First-principles data

Q: What does DFT (LDA) give for TlAlAu2Ti2 (P-4m2)?
A: The volume is 19.1 Å³ per atom.

Task: estimate the mBEEF result for Ga2MoNb2 (P4/mbm).
Answer: density of states within about 0.2 eV of the Fermi level 0.351 states/eV per atom

Task: estimate the DFT-PBEsol result for ReV (Imma) (fixed VCr cell).
Answer: bulk modulus 507 GPa

Task: estimate the PET-OMat-S (machine-learned potential) result for K2CaTiSe4 (P-1) (P-1 order).
Answer: shear modulus (Hill average) 20.71 GPa, Young's modulus (Hill average) 51.59 GPa, highest zone-centre vibration of the computed cell 256.7 cm⁻¹, energy relative to the P2/m order -23.69 meV/atom, Poisson's ratio (Hill average) 0.246 and longitudinal speed of sound in a polycrystal 4.101 km/s

Task: estimate the rVV10 result for TaWZr2S8 (P3m1).
Answer: formation energy -1.20 eV per atom

Q: What does DFT-HSE06 give for Be3Cd3Se2Te4 (Cm)?
A: The density is 5.427 g/cm³, the mean distance to the nearest neighbour is 2.430 Å, the lattice constant a is 15.69 Å, the lattice constant b is 4.162 Å, the lattice constant c is 10.03 Å and the β of the conventional cell is 105.3 °.

Measurements on ZrSiO4 (I41/amd) find a formation enthalpy of -2035 kJ/mol (powder, 298 K, oxide melt solution calorimetry).
Task: estimate the DFT (LDA) result for ZrSiO4 (I41/amd).
Answer: formation energy -3.56 eV per atom

Task: estimate the MS-B86bl result for Al3Cu2NiSc3 (P-62m).
Answer: formation energy -0.55 eV per atom

Q: What does SevenNet-l3i5 (machine-learned potential) give for RuFe7 (Fm-3m)?
A: The bulk modulus is 169 GPa.

Q: What does DFT-PBEsol give for HgTlBr3 (Pm-3m)?
A: The density of states within about 0.2 eV of the Fermi level is 0.163 states/eV per atom.

Q: What does DFT-PBEsol give for WAu3 (Pmmn)?
A: The calculated band gap is 0.00 eV.

Q: What does SevenNet-0 (machine-learned potential) give for CuV2Si2 (P4/mbm)?
A: The shear modulus (Hill average) is 65.99 GPa, the Young's modulus (Hill average) is 174.9 GPa, the elastic constant C11 is 249.7 GPa, the elastic constant C12 is 131.4 GPa, the elastic constant C13 is 143.2 GPa and the elastic constant C33 is 184.8 GPa.

Task: estimate the DFT-r2SCAN result for Ni7CoSi2Ge2 (Pm) (ε_biax = +2% in the (010) plane, all other strains zero).
Answer: mean distance to the nearest neighbour 2.341 Å, shortest distance from Ge to its first shell of neighbours 2.354 Å and longest distance from Ge to its first shell of neighbours 2.870 Å

Task: estimate the DFT-r2SCAN result for Cu2Sr3O5 (Immm).
Answer: volume 14.0 Å³ per atom

Q: What does BLYP give for SnWTi2 (Cmcm)?
A: The density of states within about 0.2 eV of the Fermi level is 0.423 states/eV per atom.

Q: What does DD-PBE0 give for C16H4Cl4N4 (P-1) (pressure: 0.5 GPa)?
A: The calculated smallest direct gap is 2.945 eV.